Benchmark for Co2NbSn (Fm-3m)

Net moment: experiment: 0.13 μB (saturation moment per atom, L2_1); 0.172 μB (saturation moment per atom) | calculated: DFT-LDA 0.351 μB/atom; DFT (PBEsol) 0.412 μB/atom; HISS 0.75 μB/atom; r2SCAN meta-GGA 0.748 μB/atom; vdW-DF-cx 0.413 μB/atom; SCAN 0.748 μB/atom; PBEsol+SOC 0.434 μB/atom; rMGGAC 0.748 μB/atom; HSE06 hybrid DFT 0.747 μB/atom; MS2 0.745 μB/atom; r²SCAN+rVV10 0.748 μB/atom
Lattice constant a: experiment: 6.152 Å (cubic Heusler); 6.153 Å (298 K); 6.146 Å (AlCu2Mn type, powder) | calculated: r2SCAN meta-GGA 6.16 Å
Volume: experiment: 14.56 Å³/atom (diffraction) | calculated: r²SCAN+rVV10 14.48 Å³/atom; DFT (PBEsol) 14.08 Å³/atom; MACE-MPA-0 (machine-learned potential) 14.46 Å³/atom; DFT-LDA 13.67 Å³/atom; r2SCAN meta-GGA 14.61 Å³/atom; HISS 14.65 Å³/atom; HSE06 hybrid DFT 14.7 Å³/atom; SCAN 14.64 Å³/atom; vdW-DF-cx 14.38 Å³/atom
Density: experiment: 9.43 g/cm³ (AlCu2Mn type, X-ray density) | calculated: r2SCAN meta-GGA 9.36 g/cm³; r²SCAN+rVV10 9.45 g/cm³